Calculated properties

We ran DD-PBE0+SOC on BaSnS$_{2}$ (space group Pm) and found that its theoretical smallest valence-to-conduction band gap at the same k-point is 1.364 eV. In experiments on BaSnS2 (monoclinic, P21/c), the band gap is 2.4 eV.

We ran r2SCAN meta-GGA on SrZrO3 (space group R3c) (remark: doubtful) and found that its theoretical smallest valence-to-conduction band gap at the same k-point is 4.329 eV.

We ran HSE06 hybrid DFT on Rb$_{2}$Au$_{2}$HfS$_{4}$ (space group C222) (fixed Rb$_{2}$Ag$_{2}$HfS$_{4}$ cell) and found that its theoretical smallest valence-to-conduction band gap at the same k-point is 2.258 eV.

When ordered K$_{1.5}$Rb$_{0.5}$CuSb (space group Pm) is calculated with HSE06 hybrid DFT, the theoretical smallest valence-to-conduction band gap at the same k-point is 1.886 eV.

When Cu3AsS4 (space group P-43m) (+3% biaxial strain in the (111) plane) is calculated with HSE12 (remark: doubtful), the theoretical smallest valence-to-conduction band gap at the same k-point is 1.200 eV. Experiment gives unstrained Cu3AsS4 (Pmn21) a smallest direct gap of 1.44 eV (optical and photocurrent spectra).

When KZrPO$_{5}$ (space group C2/c) (fixed AgZrPO$_{5}$ cell) is calculated with r2SCAN meta-GGA, the theoretical smallest valence-to-conduction band gap at the same k-point is 4.500 eV.

We ran DD-r²SCANH on GeSi3O8 (space group Pmmm) and found that its theoretical smallest valence-to-conduction band gap at the same k-point is 7.979 eV.

We ran HSE06 hybrid DFT on NaAsCO (space group R$\bar{3}$) and found that its theoretical smallest valence-to-conduction band gap at the same k-point is 2.468 eV.

We ran DD-RSH-CAM on Cs6Au4BrCl (space group I4/mmm) and found that its theoretical smallest valence-to-conduction band gap at the same k-point is 2.789 eV.

We ran HSE06 hybrid DFT on magnesium chromate (space group P2$_{1}$/c) and found that its theoretical smallest valence-to-conduction band gap at the same k-point is 4.393 eV.

When MgZrIrAl (space group F$\bar{4}$3m) is calculated with DFT-LDA, the theoretical smallest valence-to-conduction band gap at the same k-point is 1.437 eV.

We ran HSE06 hybrid DFT on Ga$_{2}$BN$_{2}$P (space group Imm2) ([001] axis strained uniaxially by +1%) and found that its theoretical smallest valence-to-conduction band gap at the same k-point is 2.357 eV.

We ran HSE06 hybrid DFT on MgAgScTe$_{3}$ (space group Cm) and found that its theoretical smallest valence-to-conduction band gap at the same k-point is 2.268 eV.

We ran DFT (PBEsol) on Rb$_{2}$PdTeSe (space group Imm2) and found that its theoretical smallest valence-to-conduction band gap at the same k-point is 1.266 eV.

We ran HSE06 hybrid DFT on Sc$_{2}$S$_{2}$Se (space group Immm) (+2% [001] uniaxial strain, lateral dimensions fixed) and found that its theoretical smallest valence-to-conduction band gap at the same k-point is 2.663 eV.

When NaAlSe$_{2}$ (space group C2) ([010] axis strained uniaxially by -1.2%) is calculated with SCAN, the theoretical smallest valence-to-conduction band gap at the same k-point is 3.327 eV.